First-principles data

Crystal  Space group  System  experiment  Method  Remark  Result
BaZn3Al4  P4/mmm  -  -  PET-MAD-S 1.6 (machine-learned potential)  -  formation energy -0.2 eV/atom
ScZn3InO6  R3m, rhombohedral  at 2 gigapascals  -  DFT (LDA)  -  calculated band gap Eg 1.4 eV
GeSiO4  Cmmm, orthorhombic  -  -  HSE06+BSE  -  n_BSE(589 nm) 1.857
B6P5N  P-62m, hexagonal  -  -  GFN1-xTB (tight binding)  -  hole conductivity effective mass (directional harmonic mean) 0.295 m₀; highest Γ-point phonon frequency of the simulation cell 1087 cm⁻¹
KAu  Fm-3m, cubic  -  -  PBEsol on HSE06 bands+SOC  -  μn (directional avg., T = 300 K) 64.40 cm²/(V s)
In3AlN2SbP  Cm  -  -  SCAN+rVV10  doubtful: it includes the strain energy of another functional's geometry  formation energy -0.1 eV/atom
Ta5Nb3  P4/mmm  -  -  r²SCAN+D3(BJ)-ATM  -  average DOS within approximately ±0.2 eV of the Fermi level 1.325 states/eV per atom
Ti3RhZn2  P4mm  -  -  DFT (PBEsol)  without LO-TO splitting  ω_max(Γ) 298 cm⁻¹
Ba3Al2MoO9  P-3m1, trigonal  -  -  DFT (PBEsol)  -  compression modulus 155 GPa
InAl2Te3  C2/m, monoclinic  -  -  HSE06+D3(BJ)  -  V/N 31 Å3/atom
Sc3CuIn3Si2  P-62m, hexagonal  -  -  hybrid DFT (HSE06)  -  formation energy -0.5 eV/atom
Ag2PbSiS2Se2  C2, monoclinic  -  -  hybrid DFT (HSE06)  -  electron effective mass 0.58 m₀
Li2Ba2ZrSe3S2  C2/m  -  -  DD-r²SCANH  -  calculated band gap Eg 1.9 eV
K2SnCl6  P-3m1, trigonal  -  -  r²SCAN+rVV10  doubtful  hole conductivity effective mass (directional harmonic mean) 1.456 m₀
NaGeSb  P63mc  -1% biaxial strain in the (0001) plane  -  evGW0@r²SCAN  -  calculated direct gap Eg,dir 1.436 eV
Fe4Cu5  I4/mmm, tetragonal  -  -  MACE-MPA-0 (machine-learned potential)  -  G_Hill 43.62 GPa; VRH Young's modulus 118.5 GPa; C11 193.1 GPa; C12 81.73 GPa; C13 140.0 GPa; C33 164.9 GPa
ZrTiNbN3  P312, trigonal  -  -  DFT (r2SCAN)  -  formation energy -1.4 eV/atom
Na2BaP2  I4/mmm, tetragonal  -  -  SCAN+rVV10  -  hole conductivity effective mass (directional harmonic mean) 0.512 m₀
Y3As2Bi  P-3m1, trigonal  -  -  rev-vdW-DF2  -  average DOS within approximately ±0.2 eV of the Fermi level 0.225 states/eV per atom
Ta2VN3  Amm2, orthorhombic  -  -  LAK  -  average DOS within approximately ±0.2 eV of the Fermi level 0.056 states/eV per atom
MgBeGe2As4  I-4, tetragonal  -  -  SOGGA11  -  lowest q = 0 optical phonon frequency ν_opt (minus sign if imaginary) 49.87 cm⁻¹
Zn2SiO4  I-42m, tetragonal  uniaxially strained by +0.5% along [001]  unstrained Zn2SiO4 (R-3): volume = 12.46 Å³/atom (diffraction)  rigid-ion Morse (force field)  -  V/N 12 Å3/atom
SrMg2Se3  Immm  -  -  r²SCAN+D3(BJ)  -  V/N 24 Å3/atom
Cs2KMoF6  Fm-3m, cubic  -  -  r²SCAN+D3(BJ)-ATM  -  formation energy -3.0 eV/atom